First-principles data

[HSE06] LuPdAl (P-62m) (remark: doubtful: it includes the strain energy of another functional's geometry): formation energy = -0.99 eV per atom
[HSE06] Sr4As2Te (I41/amd, no. 141), neutral As vacancy, vs. pure elements, 28 atoms/cell (remark: doubtful: it includes the strain energy of another functional's geometry): formation energy = 4.16 eV
[r²SCAN] In2Cu3(0001) surface (P-3m1, no. 164), thickness t = 21.5 Å: mean distance to the nearest neighbour = 2.566 Å, distance between the film's outermost nuclei = 19.69 Å, shortest distance between two atoms = 2.542 Å
[PBEsol] AgZn2BO4 (I-42m), (100) surface, 9.5 Å film: computed band gap = 0.70 eV
[r²SCAN] Nb (Fd-3m, no. 227): volume = 18.7 Å³ per atom; vs expt.: Nb (Im-3m): volume = 17.98 Å³/atom (diffraction)
[LDA] TiTe2 (P63mc), sheet, 1 layer: work function = 5.03 eV; vs expt.: TiTe2 (1T-CdI2 type, P-3m1): work function = 5.5 eV ((001) face, very-low-energy electron diffraction)
[r²SCAN] Sr2Au4AgSn3 (P-4m2), neutral Au vacancy (site 2 of 3), 30-atom cell: density of states within about 0.4 eV of the Fermi level = 0.388 states/eV per atom
[PBEsol] V2GaC (P63/mmc), Fe substituting for Ga, 1 in 8: density of states within about 0.4 eV of the Fermi level = 0.559 states/eV per atom, spin polarisation near the Fermi level = -0.10 %, net spin moment of the cell = 2.05 μB, largest spin moment on one atom = 2.487 μB
[HSE06] HfTi2CrC4 (P-1), B substituting for C (next to 2 Cr, 1 Hf and 3 Ti), 1 in 16: density of states within about 0.4 eV of the Fermi level = 0.171 states/eV per atom, spin polarisation near the Fermi level = 37.19 %, net spin moment of the cell = 6.967 μB, largest spin moment on one atom = 2.140 μB
[TPSS] MoSSe (P3m1, no. 156): computed widest gap near the Fermi level = 0.545 eV, computed gap between filled and empty levels = 0.545 eV; vs expt.: MoSSe (Janus 1H monolayer, P3m1): optical gap = 1.75 eV (monolayer, 77 K, photoluminescence)
[PBEsol] SnAl5Ca2Sr3 (P-6m2, no. 187), neutral Ca vacancy, vs. pure elements, 33 atoms/cell: formation energy = 1.45 eV
[PBEsol] NiPd2 (I4/mmm, no. 139): bulk modulus = 206 GPa
[OFR2] V3TaTi4Si8 (Pmm2, no. 25), neutral Ti vacancy (site 3 of 4), vs. pure elements, 32 atoms/cell (remark: doubtful: it includes the strain energy of another functional's geometry): formation energy = 1.84 eV
[WC] ordered In0.6Al0.4P0.8Sb0.2 (Cm, no. 8), neutral In vacancy (site 3 of 3), simulation box of 30 atoms (remark: doubtful): net spin moment of the cell = 0.999 μB
[PBEsol] Ba2La2CoTe2O12 (R-3), neutral F interstitial, 38-atom cell: net spin moment of the cell = 7 μB, largest spin moment on one atom = 2.749 μB
[rMS-RPBEl] Pt3SnZrSe10 (P3m1, no. 156): density of states within about 0.4 eV of the Fermi level = 0.146 states/eV per atom
[PBEsol+DMFT] Al5RhZr (P4/mmm, no. 123), Zn-for-Al substitution (12-fold site), 5% Zn substitution: largest lasting moment of a d shell in the paramagnet = 0.000 μB, largest instantaneous moment of a d shell = 1.078 μB
[r²SCAN] Sc2CS (R-3m), neutral C vacancy, 28-atom cell: density of states within about 0.4 eV of the Fermi level = 0.212 states/eV per atom
[HSEsol] Ga3Ni2Ca3(010) surface (C2/m, no. 12), thickness t = 10.2 Å (remark: doubtful): density of states within about 0.2 eV of the Fermi level = 0.351 states/eV per atom
[GW (G₀W₀@PBEsol)] ordered Mg0.8Zn0.2S0.8Se0.2 (Cm, no. 8): computed band gap = 3.55 eV
[r²SCAN] Sn6Pd5Mg4 (Cm, no. 8): lattice constant a = 7.738 Å, lattice constant b = 4.474 Å, lattice constant c = 18.51 Å
[PBEsol] MnPbMg2O6 (R3, no. 146), Sb-for-Pb substitution, substituted fraction x = 1/4 (remark: doubtful: the moment doesn't fit the electron count, so bands are partly filled on this k-mesh): net spin moment of the cell = 11.65 μB, largest spin moment on one atom = 2.485 μB
[HSE06] Ru5MoW2Ta2 (P2/m, no. 10), neutral Ru vacancy (next to 2 Mo, 5 Ru, 2 Ta and 4 W), simulation box of 30 atoms: density of states within about 0.4 eV of the Fermi level = 0.358 states/eV per atom
[r2SCAN+rVV10] ordered GeS0.25Se0.75 (P21/m, no. 11), nanosheet, 3-layer (remark: doubtful): electron effective mass = 0.32 electron masses
[PBEsol] Co3PtNi3 (P63/m): magnetic moment = 1.09 μB per atom
[DD-PBE0] AgScP2O7 (C2, no. 5), As-for-P substitution, substituted fraction x = 1/6: computed widest gap near the Fermi level = 5.936 eV, computed gap between filled and empty levels = 5.936 eV
[r²SCAN] UO2F2, S substituting for F in a sheet, 1 in 14: substitution energy = 5.71 eV
[LDA] W2InCuO8 (P2, no. 3), neutral W vacancy (site 2 of 2), simulation box of 24 atoms (remark: doubtful: the moment doesn't fit the electron count, so bands are partly filled on this k-mesh): net spin moment of the cell = 1.871 μB, largest spin moment on one atom = 0.596 μB
[r²SCAN] MoNb4CN4 (P3m1, no. 156): density of states within about 0.4 eV of the Fermi level = 0.168 states/eV per atom
[HSE06] Al2GeO5(001) surface (Cmcm, no. 63), thickness t = 14.2 Å: ionization energy = 9.28 eV
[r²SCAN] CuMgCa(10-10) surface (P-62m, no. 189), thickness t = 13.0 Å: work function = 2.86 eV
[HSE06] VLiSi2O6(001) surface (C2/c, no. 15), thickness t = 7.4 Å: largest spin moment on one atom = 1.805 μB